First-principles data

Within HSE06, orthorhombic lanthanum scandate (#62) (ε_[010] = +2.4%, uniaxial) is found to have a computed band gap of 5.85 eV. Experiment gives unstrained LaScO3 (Pnma) a band gap of 6.0 eV (onset of optical conductivity).
magnesium sulfate (#141) was studied in PBEsol, where its computed band gap equals 5.75 eV.